Computed values

r²SCAN gives HgCu2Ba2O4 (C2/m, no. 12) a formation energy of -1.55 eV/atom.
r2SCAN+rVV10 gives TiNiBa2O6 (R-3m, no. 166) a computed least direct gap of 1.26 eV.
r²SCAN gives ScAgSe2 (R3m, no. 160) a computed band gap of 1.18 eV.
r2SCAN+rVV10, from the Fermi surface gives In2Pd (I4/mcm, no. 140) a mean plasma frequency of 6.68 eV.
r²SCAN gives Al3CuFe (P3m1, no. 156) a density of 4.64 g/cm³, an energy above competing phases of 49 meV/atom, a cohesive energy of 4.07 eV/atom and a states at Fermi level of 0.34 per eV per atom.
r²SCAN gives Ca3Al2N4 (P21/c) a density of 3.13 g/cm³, an energy above competing phases of -14 meV/atom and a cohesive energy of 4.96 eV/atom. Measurements on Ca3Al2N4 (monoclinic, second polymorph) find a density of 3.166 g/cm³ (single crystal, calculated from X-ray cell).
HSE gives Hf2LiCsS5 (C2/m, no. 12) a computed band gap of 2.48 eV.
r²SCAN gives PdTl (Pm-3m) a density of 13.54 g/cm³, a cohesive energy of 3.24 eV/atom and a states at Fermi level of 0.305 per eV per atom.
r2SCAN+rVV10 gives Rb2Se5 (C2/m, no. 12) a difference 1/ε∞ − 1/ε0 behind the cooling of 0.0799.
rev-vdW-DF2 gives CaSi2H4I2 (Fmm2, no. 42) a volume of 21.2 Å³/atom.
r²SCAN gives orthorhombic ZnSiN2 (Pna2_1, no. 33) a density-of-states mass of the electrons of 0.34 mₑ, an electron mass in the lightest direction of 0.33 mₑ, an electron mass in the heaviest direction of 0.38 mₑ, an electrons' distance to the next band at their edge of 2.28 eV, a density-of-states mass of the holes of 4.14 mₑ and a hole mass in the lightest direction of 0.60 mₑ.
r2SCAN+rVV10, from the optical spectrum predicts that delafossite CoPdO2 (R-3m) has a plasma energy of the free electrons of 3.83 eV. Experiment gives it a plasma energy of 4.09 eV (single crystal, in the basal plane, Drude fit to the optical conductivity).
r²SCAN gives CdAlSbTe (Pca21) a computed band gap of 1.57 eV.
r²SCAN gives Ti2SrBaO6 (Pmm2, no. 25) an electronic permittivity of 5.40, a lowest optical vibration at Γ of 95 cm⁻¹, a highest vibration at Γ, with the longitudinal shift of 779 cm⁻¹ and a mean frequency of the polar vibrations of 123 cm⁻¹. Experiment gives Ba0.5Sr0.5TiO3 (alloy, Pm-3m) an electronic permittivity of 5.43 (298 K, square of refractive index, film deposited at 25% OMR, refractive index squared).
r²SCAN predicts that CH2N2 (Fdd2, no. 43) has a largest coupling of a longitudinal thickness vibration of 12.5 %, a largest longitudinal piezoelectric strain coefficient of 5.4 pC/N, a largest longitudinal piezoelectric stress coefficient of 1.95 C/m², a largest longitudinal piezoelectric voltage coefficient of 63.8 mV m/N, a hydrostatic piezoelectric coefficient of 3.4 pC/N and a largest piezoelectric shear coefficient of 11.4 pC/N.
r²SCAN predicts that ZnMgK2P2 (Pmmn, no. 59) has an electron effective mass of 0.22 m_e.